Q: What does LDA give for tetragonal TiZn2Sb (P4/mmm, #123) (remark: doubtful)?
A: The average v_F is 4.410 10⁵ m/s.

Task: estimate the PBEsol+DMFT result for tetragonal Cs2MoCl4Br2 (I4/mmm, #139).
Answer: calculated band gap E_g 0.0 eV

Q: What does vdW-DF-C09 give for CaLa2Te3 (P-3m1)?
A: The formation energy is -1.6 eV atom⁻¹.

Q: What does r2SCAN give for Li2MgI4 (C2/m)?
A: The lowest Γ-point phonon frequency excluding acoustic modes (imaginary reported as negative) is 33.64 cm-1.

Task: estimate the r2SCAN result for hexagonal NaIBr2 (P6_3/mmc, #194).
Answer: mean atomic volume 37 Å³ per atom

Q: What does PBEsol give for rhombohedral Pb3Zn2Se2Te3 (R3m, #160) (lattice parameters set to Hg3Zn2Se2Te3 values) (remark: doubtful: this method may have relaxed the cell to another structure than the given one)?
A: The lowest Γ-point phonon frequency excluding acoustic modes (imaginary reported as negative) is -38.98 cm-1.

Q: What does HSEsol give for hexagonal RbBaBi (P6_3/mmc, #194) (lattice parameters set to RbBaSb values)?
A: The calculated band gap E_g is 0.6 eV.

Task: estimate the r2SCAN+D3(BJ) result for orthorhombic CdSn3O4 (Amm2, #38).
Answer: mean atomic volume 17 Å³ per atom

Q: What does BEEF-vdW give for NaSbTe2 (P4mm)?
A: The lowest Γ-point phonon frequency excluding acoustic modes (imaginary reported as negative) is -86.02 cm-1.

Q: What does PBEsol+DMFT give for PdSi (Pm-3m)?
A: The largest lasting magnetic moment of any d shell in the paramagnetic regime is 0.025 μB, the maximum equal-time d-shell moment is 0.748 μB and the quasiparticle mass renormalization is 1.010.

Task: estimate the MS-B86bl result for Cu4AlGaS6 (Cm) (+2.4% biaxial strain in the (001) plane).
Answer: electronic DOS in a window of about ±0.4 eV centered on the Fermi energy 0.542 states/eV per atom

Task: estimate the PBEsol result for tetragonal NaCdAsO4 (I-4, #82).
Answer: mean atomic volume 16 Å³ per atom
As measured, NaCdAsO4 (Pnma) has a volume of 13.66 Å³/atom (293 K, diffraction).

Task: estimate the r2SCAN result for monoclinic K3La3S3TeSe2 (Cm, #8).
Answer: ε_∞ (isotropic average) 4.749 and polarization-averaged long-wavelength refractive index 2.179

Task: estimate the LAK result for rhombohedral Zn5S2SeTe2 (R3m, #160).
Answer: calculated E_g (direct) 1.125 eV

Q: What does PET-OMAD-S (machine-learned potential) give for cubic Nb2MoPt (Fm-3m, #225)?
A: The lowest Γ-point phonon frequency excluding acoustic modes (imaginary reported as negative) is 120.9 cm-1.

Task: estimate the OFR2 result for tetragonal Sc2PtAg (P4/mmm, #123) (remark: doubtful).
Answer: electronic DOS in a window of about ±0.2 eV centered on the Fermi energy 0.646 states/eV per atom

Q: What does r2SCAN give for cubic MgInGa4S8 (F-43m, #216) (uniaxial [111] strain of -3%)?
A: The electronic DOS in a window of about ±0.4 eV centered on the Fermi energy is 0.176 states/eV per atom, the elastic strain energy is 5.426 meV per atom and the longitudinal stress in uniaxial tension (+) or compression (−) is -2.833 GPa.

Q: What does HSE06 give for W3SnSe4Te4 (Pmm2) (on the lattice of W3VSe4Te4)?
A: The electronic DOS in a window of about ±0.4 eV centered on the Fermi energy is 0.310 states/eV per atom.

Q: What does HSEsol give for monoclinic AgSeO3 (P2_1/m, #11)?
A: The calculated band gap E_g is 2.4 eV.

Q: What does PBEsol give for Cs3ClBr2 (P-3m1)?
A: The mean atomic volume is 45 Å³ per atom.

Q: What does MACE-MPA-0 (machine-learned potential) give for SnGe6C (P3m1) (+2.25% uniaxial strain along [0001]) (remark: without LO-TO splitting)?
A: The highest optical phonon frequency at Γ is 425 cm-1.

Q: What does r2SCAN give for PbTiF6 (Fm-3m) (+3% uniaxial strain along [001])?
A: The static relative permittivity is 19.

Q: What does r2SCAN give for tetragonal Cs2TeCl4I2 (I4/mmm, #139) (pressure: 1.5 GPa) (remark: without LO-TO splitting)?
A: The highest optical phonon frequency at Γ is 270 cm-1.

Q: What does HSE06+D3(BJ) give for trigonal ZrTi2S2Se4 (P3m1, #156)?
A: The lowest Γ-point phonon frequency excluding acoustic modes (imaginary reported as negative) is 33.67 cm-1.

Q: What does r2SCAN+rVV10 give for orthorhombic RuCoAl (Cmcm, #63) ((001) biaxial strain, ε = +1.6%)?
A: The electronic DOS in a window of about ±0.2 eV centered on the Fermi energy is 0.593 states/eV per atom, the spin polarization around the Fermi energy is -42.62 %, the max. atomic spin moment m_s is 2.129 μB, the elastic strain energy is 7.315 meV per atom and the mean in-plane stress (negative in compression) is 5.749 GPa.

Task: estimate the HSE06 result for rhombohedral Sr2LiO2Br (R-3m, #166).
Answer: calculated band gap E_g 4.4 eV

Q: What does r2SCAN give for tetragonal HfTiMoNi (P4mm, #99)?
A: The formation energy is -0.2 eV atom⁻¹.

Q: What does PET-OMAD-S (machine-learned potential) give for cubic Ag3AsO4 (silver arsenate) (P-43n, #218) ((001) biaxial strain, ε = +3%)?
A: The mean atomic volume is 14 Å³ per atom.
Experiment gives unstrained Ag3AsO4 (P-43n) a volume of 14.31 Å³/atom (diffraction).

Task: estimate the HSE06 result for hexagonal ZrTa2C (P6_3/mmc, #194).
Answer: lowest Γ-point phonon frequency excluding acoustic modes (imaginary reported as negative) -100.9 cm-1

Q: What does r2SCAN give for hexagonal ordered Sn0.5Ge0.25Si0.25 (P-6m2, #187)?
A: The formation energy is 0.1 eV atom⁻¹.

Task: estimate the r2SCAN+SOC result for ZnPt2Si2 (C2/m) (on the lattice of MgPt2Si2).
Answer: electronic DOS in a window of about ±0.2 eV centered on the Fermi energy 0.328 states/eV per atom

Q: What does r2SCAN give for Cd3Mg2Se2Te3 (R3m)?
A: The formation energy is -0.8 eV atom⁻¹.